Calculated properties

| Formula | Symmetry | System | Method | Remark | Result | lab value |
|---|---|---|---|---|---|---|
| CaC₄Se₄ | #141 | - | SevenNet-0+D3(BJ) (machine-learned potential) | - | formation energy per atom 0.22 eV atom⁻¹ | - |
| PbS (lead(II) sulfide) | #166 | lattice parameters set to HgS values | rVV10 | - | average distance from each atom to its closest neighbor 2.938 Å; Pb-site bond length averaged over the 2 nearest neighbours 2.938 Å | - |
| PbSr₂BaSb₂O | #107 | - | TASK | - | calculated bandgap 1.44 eV | - |
| B₃N₂As | #119 | under uniaxial strain of +2.25% in the [110] direction | HSE06 hybrid DFT | - | calculated bandgap 1.79 eV | - |
| Sc₃Sb₂Se | #71 | under uniaxial strain of -3.6% in the [100] direction, other dimensions fixed | DFT (PBEsol) | - | lowest zone-centre optic mode frequency (negative when imaginary) 53.49 cm⁻¹ | - |
| NiTi | P21/m | +2% uniaxial strain along [100] | TASK | - | DOS near EF (about ±0.2 eV) 0.541 states/eV per atom; average vF 3.186 10⁵ m/s | - |
| Bi₂LuNaO₆ | #146 | - | GAM | doubtful: it includes the strain energy of another functional's geometry | formation energy per atom -1.54 eV atom⁻¹ | - |
| BeNaSb | #194 | - | DFT-LDA | - | highest Γ-point phonon frequency of the simulation cell 544.8 cm⁻¹ | - |
| ZnRuHf₂ | #123 | - | PBEsol+DMFT | - | maximum PM-phase persistent d-shell moment 0.027 μ_B; maximum short-time (τ = 0) d-shell moment 1.470 μ_B; ratio of the quasiparticle effective mass to the band mass 1.040 | - |
| In₃ZnAsS₄ | #1 | - | DFT (PBEsol) | doubtful | mean electronic dielectric constant ε∞ 7.373; directionally averaged long-wavelength refractive index 2.715 | - |
| Al₃PdRh₂ | #123 | - | r2SCAN meta-GGA | - | phonon contribution to the basal-plane electrical resistivity at 300 K 12.81 micro-ohm cm; ρc (phonon-limited, 300 K) 6.739 micro-ohm cm; λ 0.303; electronic mean free path ℓ at 300 K 21.67 nm | - |
| NbZr₃Ta₈ | #12 | - | r2SCAN meta-GGA | - | bulk modulus 153 GPa | - |
| Na₂CsP | #166 | - | DFT (PBEsol) | doubtful: the gap is so narrow that the bands may be inverted | average electron effective mass 0.09 m_e | - |
| TaRuZnNi | Pmmm | - | MACE-MPA-0 (machine-learned potential) | - | lowest zone-centre optic mode frequency (negative when imaginary) 88.58 cm⁻¹ | - |
| Pt₅Se₆Te₄ | #156 | pressure: 1 GPa | rVV10 | without LO-TO splitting | highest optical phonon frequency at Γ 190 cm⁻¹ | - |
| C5Si3 | Cm | - | DFT (PBEsol) | - | formation energy per atom 0.11 eV atom⁻¹ | - |
| BiBa₄AsO₈ | #65 | - | DFT (PBEsol) | - | average electron effective mass 0.51 m_e | - |
| SrCaCu2Si2 | P4mm | - | HSE06 hybrid DFT | - | lowest zone-centre optic mode frequency (negative when imaginary) 80.02 cm⁻¹ | - |
| Mo₂NbSi₆ | #21 | +2% equibiaxial strain in (001) | r2SCAN meta-GGA | - | DOS near EF (about ±0.2 eV) 0.267 states/eV per atom; energy difference ΔE with respect to the unstrained lattice 14.13 meV per atom; mean in-plane stress (negative in compression) 7.858 GPa | - |
| 2H-WS2 | P63/mmc | -4.5% uniaxial strain along [1-100] | PET-OMAD-S+D3(BJ) (machine-learned potential) | - | volume 16.1 A^3/atom | unstrained WS2 (P63/mmc): volume = 17.68 Å³/atom (diffraction) |
| ZnCd₃S₄ | #215 | pressure: 1.5 GPa | HSE06 hybrid DFT | - | calculated lowest direct band-gap energy E_dir 2.229 eV | - |
| Ga₂NSb | #8 | - | PET-OMAD-S (machine-learned potential) | - | volume 19.1 A^3/atom | - |
| Mg₃SrS₄ | #65 | - | DFT (PBEsol) | - | lowest zone-centre optic mode frequency (negative when imaginary) 99.34 cm⁻¹; mean electronic dielectric constant ε∞ 5.613; directionally averaged long-wavelength refractive index 2.369 | - |
| HgAg₂GeS₃Te | #8 | (001) in-plane biaxial strain of +3%, no out-of-plane cell relaxation | DFT (PBEsol) | - | lowest zone-centre optic mode frequency (negative when imaginary) 25.27 cm⁻¹ | - |
| Zn2SeS | P-4m2 | 2 + 2 superlattice | DFT (PBEsol) | doubtful | average lattice thermal conductivity at 300 K 16.03 W/m·K | - |
| NaCs₃Fr₂H₆ | #8 | - | DFT (PBEsol) | without LO-TO splitting | highest optical phonon frequency at Γ 756 cm⁻¹ | - |
| AlGaRu₂ | #225 | - | DFT (PBEsol) | - | volume 13.3 A^3/atom | - |
| Be₅MgS₂Te₄ | #156 | under uniaxial strain of +3% in the [0001] direction | PBEsol+D3(BJ) | - | energy difference ΔE with respect to the unstrained lattice 7.387 meV per atom; tension-positive uniaxial stress 3.933 GPa | - |
| BiBaRb | #129 | - | DFT (PBEsol) | - | C33 26.09 GPa; C44 4.62 GPa; ν (Hill average) 0.312; longitudinal wave velocity of the polycrystalline aggregate 2.252 km s⁻¹; transverse elastic wave velocity in the polycrystal 1.176 km s⁻¹; Debye temperature ΘD from the average sound velocity 105.2 K | - |
| Ni5SbTe2 | I4/mmm | - | r2SCAN+rVV10 | - | DOS near EF (about ±0.2 eV) 0.652 states/eV per atom | - |
| Mg₃BaO₄ | #221 | - | DFT-LDA | - | GH 65.25 GPa; VRH Young's modulus 165.7 GPa; highest Γ-point phonon frequency of the simulation cell 594.1 cm⁻¹; ν (Hill average) 0.270; longitudinal wave velocity of the polycrystalline aggregate 6.945 km s⁻¹; transverse elastic wave velocity in the polycrystal 3.901 km s⁻¹ | - |
| Ag₂CaS₂ | #164 | - | PET-OMAD-S+D3(BJ) (machine-learned potential) | - | bulk modulus 77 GPa | - |